With DFT-PBEsol, we obtain for Cd5ZnS6 (No. 146) a lattice constant a of 7.047 Å, a lattice constant c of 19.90 Å, a density of 4.772 g/cm³, a mean distance to the nearest neighbour of 2.439 Å, a shortest distance from Zn to its first shell of neighbours of 2.343 Å and a longest distance from Zn to its first shell of neighbours of 2.349 Å. With PET-OMat-S (machine-learned potential), we obtain for TiWAl6 (C2/m) (remark: without LO-TO splitting) a highest zone-center phonon frequency of 367 cm-1. Calculations on ordered W0.5Mo0.5Se2 (No. 187) (+1.6% biaxial strain in the (0001) plane, other dimensions held) with PBE+D3(BJ) (remark: doubtful) yield a static dielectric constant of 14.0. Calculations on γ-In2S3 (P-3m1) (+1% biaxial strain in the (0001) plane) with PBE+D3(BJ) yield a lowest optical phonon at the zone centre (negative if imaginary) of -97.28 cm⁻¹. With DFT-PBE, we obtain for ordered Ta0.875Nb0.125C (No. 12) a bulk modulus of 322 GPa. With PET-MAD-S 1.6 (machine-learned potential), we obtain for In2BAlN4 (No. 82) (+2% biaxial strain in the (001) plane) a volume of 11.3 Å³/atom. Calculations on calcium carbonate (No. 62) with DFT-PBE yield a mean electron effective mass of 1.40 m_e. With DFT-HSE06, we obtain for rutile tin dioxide (No. 136) a calculated smallest direct gap of 2.843 eV. Experimentally, it has a band gap of 3.7 eV (n-type). Calculations on Cd2Zn2Se2TeS (P3m1) with PET-MAD-S 1.6 (machine-learned potential) yield a formation energy of -0.73 eV/atom. Calculations on hexagonal close-packed zinc (at 5 GPa) with DFT-PBEsol yield a calculated band gap of 0.00 eV. Experiment gives Zn (P63/mmc) at ambient pressure a band gap of 0 eV (a metal, no gap). Calculations on Ag2YInTe4 (No. 82) with revPBE (remark: doubtful) yield a hole mass (harmonic mean over directions) of 0.702 m_e. Calculations on TaFe2B4 (No. 71) with DFT-PBEsol yield a volume of 8.4 Å³/atom. With PET-OMat-S (machine-learned potential), we obtain for Sr3HfMn2O9 (No. 99) (-2.25% biaxial strain in the (001) plane) a volume of 12.3 Å³/atom. Calculations on Nb4ZrCN4 (No. 160) (at 7.5 GPa) with PET-MAD-S 1.6 (machine-learned potential) yield a volume of 11.0 Å³/atom. With DFT-PBE, we obtain for TaCrN2 (P-6m2) (remark: not the ground state) a net magnetic moment of 0.20 μB/atom. Calculations on Fe5Co4Ni (P4/mmm) (-1% biaxial strain in the (001) plane) with DFT-PBEsol yield a net magnetic moment of 2.12 μB/atom. In experiments on unstrained Fe5Co4Ni (alloy, Im-3m), the saturation moment per atom is 2.126 μB (300 K, VSM saturation at room temperature). With DFT-PBEsol, we obtain for cubic strontium stannate a volume of 13.4 Å³/atom. As measured, SrSnO3 (Pnma) has a volume of 13.07 Å³/atom (diffraction). Calculations on MnFeNi (No. 156) (-2.25% uniaxial strain along [0001]) with optB88-vdW yield a volume of 10.4 Å³/atom. With DFT-r2SCAN, we obtain for ilmenite-type magnesium metagermanate (No. 148) a lowest optical phonon at the zone centre (negative if imaginary) of 204.3 cm⁻¹, a mean electronic relative permittivity of 3.379, a long-wavelength refractive index (mean over directions) of 1.838 and a birefringence (extraordinary less ordinary index) of -0.081. Experiment gives MgGeO3 (phase not stated) a refractive index of 1.759 (at 589 nm, greatest principal value). With DFT-PBEsol, we obtain for ordered Hf0.5Ti0.5O2 (No. 141) (remark: without LO-TO splitting) a highest zone-center phonon frequency of 915 cm-1. Calculations on Mg2LaTe3F (P-6m2) (+0.8% biaxial strain in the (0001) plane) with DFT-PBEsol yield a lattice constant a of 4.256 Å, a lattice constant c of 11.16 Å, a density of 5.588 g/cm³, a mean distance to the nearest neighbour of 2.810 Å, a shortest distance from Mg to its first shell of neighbours of 2.942 Å and a longest distance from Mg to its first shell of neighbours of 2.984 Å. Calculations on anatase titanium dioxide (No. 141) with DFT (LDA) yield a calculated smallest direct gap of 2.348 eV. Measurements on it find a smallest direct gap of 3.5 eV (anatase). Calculations on Na4CuPdF8 (No. 2) (+2.4% biaxial strain in the (001) plane) with DFT-r2SCAN yield a net magnetic moment of 0.07 μB/atom. Calculations on La2CoTiO6 (No. 225) with DFT-PBE (remark: not the ground state) yield a lattice constant a of 7.867 Å, a density of 6.557 g/cm³ and a mean distance to the nearest neighbour of 2.111 Å. With DFT-PBEsol, we obtain for ordered Cr2S1.5Se1.5 (No. 146) (remark: doubtful: the gap is so narrow that the bands may be inverted) a hole mass (harmonic mean over directions) of 0.382 m_e. Calculations on Fe2SbBr (No. 166) with PET-OMat-S (machine-learned potential) yield a formation energy of 0.43 eV/atom. With PBE+U, we obtain for EuAuSn2 (No. 63) a net magnetic moment of 0.00 μB/atom. Calculations on ordered ZnS0.5Se0.5 (No. 166) with SevenNet-0 (machine-learned potential) yield a volume of 18.0 Å³/atom. With DFT-PBEsol, we obtain for CdPb3Te4 (No. 221) (+2.4% biaxial strain in the (001) plane, other dimensions held) an energy relative to the unstrained cell of 13.37 meV/atom and a mean in-plane stress, positive in tension of 2.609 GPa. With r²SCAN0, we obtain for Cu3TaTe3Se (No. 160) (+2.4% biaxial strain in the (10-10) plane, other dimensions held) a calculated band gap of 2.56 eV. Calculations on titanium dibromide (No. 164) with PBE+D3(BJ) yield a density of states within about 0.2 eV of the Fermi level of 0.773 states/eV per atom, a mean Fermi velocity of 2.854 10⁵ m/s, a spin polarisation near the Fermi level of 18.38 % and a largest spin moment on one atom of 0.241 μB. Calculations on Mg5ZnO6 (C2/m) (+1% biaxial strain in the (001) plane) with DFT-PBE (remark: doubtful) yield a hole mass (harmonic mean over directions) of 1.624 m_e.